Calculated properties

PBEsol predicts that face-centered cubic copper has a stiffness matrix element C44 of 91.70 GPa, a VRH Poisson's ratio of 0.341, a polycrystalline longitudinal elastic wave velocity vl of 5.110 km/s, an aggregate shear-wave velocity VS of 2.512 km/s and a Debye temperature ΘD from the average sound velocity of 373.6 K. When it is measured, the C44 is 75.4 GPa (fcc), the Poisson's ratio is 0.36 (>99.95% purity), the longitudinal speed of sound is 4.7 km/s (polycrystal, 293 K), the transverse speed of sound is 2325 m/s (fcc) and the Debye temperature is 315 K (fcc, 298 K).

B3LYP predicts that Sc3Y2Al3N8 (space group Cm) has a computed E_gap of 2.39 eV.

PBE gives ordered Ag2Se0.25S0.75 (space group No. 221) a mean atomic volume of 20.7 Å3/atom.

PBE gives Pd4Ni3Ga7 (space group No. 146) a maximum atom-resolved spin moment of 0.000 Bohr magnetons.

HSE06@PBE predicts that beta-germanium(IV) nitride (space group No. 176) has a computed E_gap of 3.63 eV.

PBEsol predicts that ordered GaP0.75As0.25 (space group No. 38) (remark: without LO-TO splitting) has a maximum zone-center phonon frequency (no LO-TO splitting) of 356 cm⁻¹.

SevenNet-l3i5 (machine-learned potential) predicts that Ti3Al5 (space group No. 47) has a mean atomic volume of 16.0 Å3/atom.

r2SCAN gives Ag3In2Sn (space group P4/mmm) (+0.75% uniaxial strain along [100]) a c lattice constant of 12.90 Å, a theoretical density of 8.890 g/cm3, an average nearest-neighbor distance ⟨dNN⟩ of 3.049 Å, a shortest Ag–neighbor distance in the first coordination shell of 3.037 Å, a maximum distance from Ag to its first-shell neighbors of 3.157 Å and an average strain perpendicular to the loading direction of -0.309 %.

SevenNet-l3i5 (machine-learned potential) predicts that divanadium nitride (V2N) (space group No. 141) has a lowest optical phonon frequency at Γ (imaginary shown as negative) of 180.6 cm⁻¹.

PBE+U gives Mn2SeO4F2 (space group No. 15) a unit-cell edge length a of 12.09 Å, a length of lattice vector b of 4.877 Å, a c lattice constant of 8.070 Å and a lattice angle β of the conventional cell of 115.5 °.

HSE06@PBE gives ordered GaTe0.5Se0.5 (space group No. 156) (pressurized to 2 GPa) a computed minimum direct band gap of 0.767 eV. In experiments on GaTe0.5Se0.5 (alloy, monoclinic, C2/m), the band gap is 1.8 eV (nanostructure, photoluminescence).

PBEsol gives Ga2AlAsSb2 (space group No. 156) a mean atomic volume of 26.9 Å3/atom.

PET-MAD-S 1.6 (machine-learned potential) predicts that a freestanding sheet of SnPtSe4 (ε_biax = -3% in plane) has an E_strain of 20.99 meV per atom and an avg. in-plane σ2D (tension > 0) of -2.811 N/m.

rigid-ion Morse (force field) gives ordered Mg0.5Zn0.5O (space group No. 160) (-1.5% (0001) biaxial strain) a mean atomic volume of 11.7 Å3/atom.

GFN1-xTB (tight binding) gives Ga2Al5As7 (space group No. 5) (-1.5% (100) biaxial strain) a mean atomic volume of 22.0 Å3/atom.

PBEsol gives Ge3Si (space group P3m1) (+1.2% uniaxial strain along [1-100]) a unit-cell edge length a of 3.993 Å, a c lattice constant of 13.03 Å, a theoretical density of 4.576 g/cm3, an average nearest-neighbor distance ⟨dNN⟩ of 2.429 Å, a shortest Ge–neighbor distance in the first coordination shell of 2.417 Å and a maximum distance from Ge to its first-shell neighbors of 2.472 Å.

Stillinger-Weber (force field) predicts that ordered ZnTe0.5Se0.5 (space group No. 115) (+1% (100) biaxial strain) has a mean atomic volume of 26.0 Å3/atom.

PBE gives CsTlPb2F6 (space group No. 146) (+0.5% (0001) biaxial strain) an E_strain of 0.067 meV per atom and a mean in-plane stress σ∥ (positive = tensile) of 0.226 GPa.

LDA predicts that ordered InP0.5As0.5 (space group No. 115) (ε = +2.25% along [001], all other strain components zero) (remark: without LO-TO splitting) has a maximum zone-center phonon frequency (no LO-TO splitting) of 295 cm⁻¹.

PBE predicts that NaPb3 (space group No. 221) (remark: doubtful) has a mean Fermi speed of 5.768 10⁵ m/s.

rev-vdW-DF2 predicts that Sn2BiSb3Te8 (space group Cm) (+0.75% biaxial strain in the (100) plane) has a maximum distance from Te to its first-shell neighbors of 3.255 Å and a perpendicular strain ε⊥ along the (100) normal of -0.822 %.

PBE predicts that HfNi2Si2 (space group No. 139) (-0.8% (001) biaxial strain) has a density of electronic states g(E) within roughly 0.2 eV on either side of the Fermi level of 0.544 states/eV per atom, an E_strain of 1.313 meV per atom and a mean in-plane stress σ∥ (positive = tensile) of -1.793 GPa.

PBEsol predicts that ordered Sc0.5In0.5N (space group No. 123) has a mean atomic volume of 12.1 Å3/atom.

r2SCAN predicts that NiZnSn8 (space group No. 21) has an E_form of 0.09 eV per atom.